W2MoSi6 (C222), -1% uniaxial strain along [001]; optB88-vdW; volume 14 Å³/atom
CaHfAg₂Sn₄ (P4/mmm), uniaxially strained by -1% along [110]; PBEsol; lattice constant a 4.516 Å; lattice constant c 8.568 Å; density 8.641 g/cm³; mean distance to the nearest neighbour 3.076 Å; shortest distance from Ag to its first shell of neighbours 3.044 Å; longest distance from Ag to its first shell of neighbours 3.212 Å
B20 MnSi, uniaxially strained by +1.2% along [110]; MACE-MPA-0 (machine-learned potential); volume 12 Å³/atom; vs experimental value: unstrained MnSi (P213): volume 11.82 Å³/atom (diffraction)
SiO₂ (Fddd), under biaxial strain of -0.5% in the (001) plane; r2SCAN; hole mass (harmonic mean over directions) 2.434 m_e
ordered Mg₀.₂₅Zn₀.₇₅O (Pm), shear strain of +3% between the [100] and [001] directions; SCAN; calculated smallest direct gap 1.652 eV; vs experimental value: Mg0.25Zn0.75O (alloy, P63mc): band gap 3.83 eV (film, optical absorption)
InGaAl₂Sb₄ (R3m); PBEsol; shear modulus (Hill average) 26.67 GPa; Young's modulus (Hill average) 67.91 GPa; elastic constant C11 89.74 GPa; elastic constant C12 31.89 GPa; elastic constant C13 27.10 GPa; elastic constant C33 97.28 GPa
LaBi₂O₄Cl (P4/mmm), shear strain of +2.25% between the [110] and [001] directions; GW (G0W0@PBE); calculated band gap 1.9 eV; vs experimental value: unstrained LaBi2O4Cl (P21/c): band gap 2.79 eV (powder, optical absorption edge)
B2AsSb (P-4m2), -1% biaxial strain in the (001) plane; LDA (remark: without LO-TO splitting); highest zone-center phonon frequency 696 cm-1
Li2O (Fm-3m), at 12 GPa; HSE06@PBE; calculated smallest direct gap 8.031 eV
CaPtGa (Pnma); r2SCAN; lattice constant a 7.094 Å; lattice constant b 4.419 Å; lattice constant c 7.579 Å; density 8.522 g/cm³; mean distance to the nearest neighbour 2.722 Å; shortest distance from Pt to its first shell of neighbours 2.595 Å; vs experimental value: a = 7.184, b = 4.429, c = 7.595 Å (diffraction, on the paper's own axes)
Al2TeSe (R3m); HSE06; calculated band gap 1.6 eV
B1 BaSe; LDA; volume 34 Å³/atom; vs experimental value: volume 35.94 Å³/atom (diffraction)
cubic CsPbBr₃; GW (G0W0@PBE); calculated band gap 2.5 eV
Zn₃STe₂ (Cm), under biaxial strain of -3% in the (010) plane; PBE; longest distance from Te to its first shell of neighbours 2.708 Å; strain normal to the (010) plane 2.312 %
ordered In₀.₅Ga₀.₅N (P3m1), uniaxial strain ∥ [0001]: +1%, transverse dimensions constant; PBE+D3(BJ); calculated band gap 0.2 eV; vs experimental value: In0.5Ga0.5N (alloy, wurtzite, P63mc): band gap 1.75 eV (film, 295 K, optical absorption)
Cs₂Ge₂Br₃I₃ (Cm), under biaxial strain of -3.6% in the (001) plane; PBEsol; mean in-plane stress, positive in tension -1.854 GPa